We ran HSE on Na2GeO3 in Cmc21 and found that its calculated E_gap is 4.97 eV.
When Cd3Te2Se in Cc, No. 9 is calculated with HSE06+D3, the calculated E_gap is 1.55 eV.
When YInB2O6 in R-3, No. 148 is calculated with HSE, the calculated E_gap is 5.90 eV.
We ran r²SCAN+U on Mn23GeF48 in P1, No. 1 and found that its calculated E_gap is 3.76 eV.
When MnSeO3 in Pnma, No. 62 is calculated with r²SCANh, the calculated E_gap is 4.27 eV.
When CuGaSiSe4 in I-4 is calculated with r²SCAN+rVV10, the calculated E_gap is 1.90 eV.
We ran r²SCAN on Zn2InPN4 in Pmn21 and found that its calculated E_gap is 1.85 eV.
In experiments on Ag2GeS3 (Cmc21), the optical gap is 2.04 eV (extrapolated as for an indirect gap, at an unstated temperature, by diffuse reflectance, on a polycrystalline sample). We ran HSE on Ag2GeS3 in Cmc21, No. 36 and found that its calculated E_gap is 1.65 eV.
When Bi2SeS2 in R-3m, No. 166 is calculated with HSE, the calculated E_gap is 1.22 eV.
Experiment gives InBiSe3 (alloy, R-3m) a band gap of 0.85 eV (film, optical). When InBiSe3 in R3m, No. 160 is calculated with HSE, the calculated E_gap is 1.06 eV.
We ran HSE on PtCa35N12Te18 in P1, No. 1 and found that its calculated E_gap is 1.97 eV.
We ran HSE on MgZrB2O6 in R-3, No. 148 and found that its calculated E_gap is 6.09 eV.
When ScGaO3 in P63cm is calculated with HSE, the calculated E_gap is 4.95 eV.
When BiScO3 in R3c is calculated with r²SCANh, the calculated E_gap is 4.33 eV.
When Na2AuAs in Cmcm is calculated with HSE, the calculated E_gap is 0.74 eV.
When LuSeBr in Pmmn, No. 59 is calculated with DD-r²SCANH with spin-orbit coupling, the calculated E_gap is 3.67 eV.
We ran HSE on Be2ZnS3 in Fdd2, No. 43 and found that its calculated E_gap is 4.10 eV.
We ran r²SCAN+rVV10 on Sc2GeSe in I41/amd, No. 141 and found that its calculated E_gap is 0.00 eV.
When Bi16Al31CoSb16 in C2, No. 5 is calculated with HSE, the calculated E_gap is 0.00 eV.
We ran HSE on CuCdAlS3 in C2221 and found that its calculated E_gap is 2.47 eV.
We ran HSE on CdCs2I4 in Pnma, No. 62 and found that its calculated E_gap is 3.90 eV.
We ran r²SCAN on Hf3N in P63/mmc, No. 194 and found that its calculated E_gap is 0.00 eV.
We ran HSE on TiBa4N4 in P-1, No. 2 and found that its calculated E_gap is 1.54 eV.
When CuSr2Si in R3m, No. 160 is calculated with r²SCAN+rVV10, the calculated E_gap is 0.00 eV.